Calculated properties

HfPd (space group Pm3̄m); MACE-MPA-0 (machine-learned potential); bulk modulus B_0 137 GPa
Ag₃Cu₃Sn₂ (space group Pm), +2% strain applied along the [001] axis; PET-MAD-S 1.6 (machine-learned potential); V/N 16.6 Å³/atom
FePtPdNi (space group R3m); PBEsol; cell parameter a 2.669 Å; cell length c 25.47 Å; ρ 13.19 g/cm^3; mean distance to the closest neighbouring atom 2.526 Å; shortest Pt nearest-neighbour distance 2.634 Å; maximum distance from Pt to its first-shell neighbors 2.834 Å
Cd₄Te₃Se (space group R3m); PBEsol; ρ 7.272 g/cm^3; mean distance to the closest neighbouring atom 2.870 Å; cell parameter a 8.391 Å; cell length c 10.24 Å; mean bond length between the Cd site and its 6 nearest neighbours 2.968 Å
MgZnO₂ (space group P3m1); vdW-DF-cx; energy difference ΔE with respect to the P4/mmm phase 74.23 meV/atom
fluorite TiO2 (space group Fm-3m); revPBE; theoretical direct gap E_g,dir 1.828 eV [experimental value: TiO2 (anatase, I41/amd): smallest direct gap = 3.5 eV]
BiRuO3 (space group R3c), -1.6% biaxial strain in the (0001) plane; PBE; V/N 12.3 Å³/atom
Li₁₆Nb₂N₈O (space group R3̄); SevenNet-l3i5 (machine-learned potential); formation energy from the elements -0.90 eV per atom
Ga3P2As (space group Imm2); PET-OMat-S+D3(BJ) (machine-learned potential); V/N 21.0 Å³/atom
rock-salt LaN (space group Fm-3m); LDA; Hill shear modulus 75.80 GPa; isotropic Young's modulus in the Voigt–Reuss–Hill (VRH) scheme 191.9 GPa; elastic stiffness c11 240.5 GPa; elastic stiffness c12 84.79 GPa; elastic stiffness c44 74.46 GPa; ν_VRH 0.266
Mn₃Fe₄CdO₁₂ (space group C2/m); PBE+U; formation energy from the elements -1.70 eV per atom
TaNbC (space group P3̄m1), (112̄0)-plane biaxial strain: -1.5%; PBE (remark: doubtful); total energy per atom referenced to zero strain 9.263 meV/atom
zinc-blende GaP, external pressure of 4 GPa; PBEsol; V/N 19.5 Å³/atom [experimental value: GaP (F-43m) at ambient pressure: volume = 20.24 Å³/atom (diffraction)]
cubic ZrO₂ (space group Fm3̄m); GW (G0W0@LDA); theoretical bandgap energy 4.91 eV [experimental value: band gap = 5.8 eV (cubic fluorite, indirect)]
CaH₄HgO₄, sheet; PBE; theoretical bandgap energy 1.84 eV
WZrS₃Se (space group P3m1), (0001)-plane biaxial strain: -2.4%; LDA (remark: doubtful); near-Fermi-level density of states (DOS, window half-width ≈ 0.2 eV) 0.183 states/eV per atom
Mn₄HgO₈ (space group C2/m); PBE; total magnetic moment per atom 0.00 Bohr magnetons per atom
TiHfSe4 (space group Imma); PBE; V/N 24.3 Å³/atom
Pb₂HfTiO₆ (space group Pmm2), (001)-plane biaxial strain: -2%; PBE; theoretical bandgap energy 2.37 eV
CrVO4 (space group Cmmm), -3% uniaxial strain along [001]; SevenNet-l3i5 (machine-learned potential); total energy per atom referenced to zero strain 7.895 meV/atom; uniaxial tensile stress (negative in compression) -8.469 GPa
NiAs-type MoN (space group P63/mmc), +0.5% biaxial strain in the (0001) plane; PBEsol; near-Fermi-level density of states (DOS, window half-width ≈ 0.2 eV) 0.457 states/eV per atom; average electron speed at the Fermi level 7.043 10⁵ m/s; total energy per atom referenced to zero strain 0.968 meV/atom; mean biaxial stress (tension positive) 3.353 GPa
Mg₄Ta₂S₉ (space group P3̄c1); MACE-MPA-0 (machine-learned potential); elastic stiffness c44 10.08 GPa; ν_VRH 0.388; polycrystalline P-wave velocity 4.627 km/s; transverse wave speed c_T in a polycrystalline solid 1.983 km/s; θ_D^el 244.3 K
TiMoCN (space group P3m1), -0.5% strain applied along the [11̄00] axis; AM05; V/N 10.0 Å³/atom
IrMnS4 (space group P21/c); MACE-MPA-0 (machine-learned potential); bulk modulus B_0 176 GPa
LaMgGe (space group I4₁md); PBE; near-Fermi-level density of states (DOS, window half-width ≈ 0.2 eV) 0.784 states/eV per atom
Zr₂MoRh₃ (space group R3̄m), (0001)-plane biaxial strain: -1.5%; PBE; cell parameter a 5.265 Å; cell length c 12.55 Å; ρ 9.709 g/cm^3; mean distance to the closest neighbouring atom 2.723 Å; shortest Zr nearest-neighbour distance 2.998 Å; maximum distance from Zr to its first-shell neighbors 3.197 Å
TiS₂ (space group P6₃/mmc), -1.5% uniaxial deformation along [0001], cell otherwise fixed; rVV10; lowest zone-centre optic mode frequency (negative when imaginary) 27.29 cm⁻¹
WNb₃Se₇Te (space group P3m1), (0001)-plane biaxial strain: +1.5%; r²SCAN+D3(BJ); cell parameter a 3.492 Å; cell length c 26.00 Å; ρ 6.910 g/cm^3; mean distance to the closest neighbouring atom 2.608 Å; shortest Nb nearest-neighbour distance 2.574 Å; maximum distance from Nb to its first-shell neighbors 2.792 Å
LaScAl₂O₆ (space group R32); SevenNet-0 (machine-learned potential); lowest zone-centre optic mode frequency (negative when imaginary) -207.7 cm⁻¹
B1 BaS, external pressure of 1 GPa; rSCAN; theoretical direct gap E_g,dir 2.634 eV [experimental value: BaS (NaCl type, Fm-3m) at ambient pressure: smallest direct gap = 3.94 eV (single crystal, 2 K, direct gap at X point)]
Ga₃AlO₆ (space group Cm); LDA (remark: doubtful); direction-averaged hole mass m_h (harmonic mean) 3.193 m_0
TiSiO₄ (space group R3m); PBE+U; V/N 20.9 Å³/atom